compound  space group  system  method  theoretical band gap [eV]  experiment
ScNbO4  C2/c  on the lattice of LuNbO4  rev-vdW-DF2  3.28  unstrained ScNbO4 (monoclinic wolframite-type, P2/c): band gap = 4.8 eV (powder, UV-vis diffuse reflectance)